Q: What does r2SCAN+rVV10 give for Mn(SCN)2 (space group C2/m)?
A: The volume per atom is 17 Å^3/atom.
Experiment gives it a volume of 18.02 Å³/atom (2 K, diffraction).